First-principles data

SiGe (P-6m2), -3.6% biaxial strain in the (10-10) plane | Tersoff (force field) | cell volume per atom 20 Å³/atom
tetragonal LaC2 (I4/mmm, No. 139), biaxial ε_∥ = +2.4%, (001) plane | r2SCAN | cell volume per atom 18 Å³/atom [experiment: unstrained LaC2 (I4/mmm): volume = 16.95 Å³/atom (diffraction)]
AgCuAl2 (P4/mmm) | PBE | cell volume per atom 15 Å³/atom
3R-InAgO2, pressure: 4 GPa | PBEsol | cell volume per atom 14 Å³/atom [experiment: InAgO2 (R-3m) at ambient pressure: volume = 14.63 Å³/atom (diffraction)]
PtS (P42/mmc), -3% biaxial strain in the (001) plane | PBE | cell volume per atom 18 Å³/atom [experiment: unstrained PtS (P42/mmc): volume = 18.36 Å³/atom (diffraction)]
B2 ZnY (Pm-3m, No. 221), biaxial ε_∥ = -1%, (001) plane | AM05 | cell volume per atom 22 Å³/atom [experiment: unstrained ZnY (Pm-3m): volume = 22.56 Å³/atom (diffraction)]
ZnTe, biaxial ε_∥ = +0.5%, (111) plane | PBEsol | cell volume per atom 28 Å³/atom [experiment: unstrained ZnTe (F-43m): volume = 28.22 Å³/atom (diffraction)]
cubic BP, pressure: 2 GPa | LDA | cell volume per atom 11 Å³/atom [experiment: BP (F-43m) at ambient pressure: volume = 11.77 Å³/atom (diffraction)]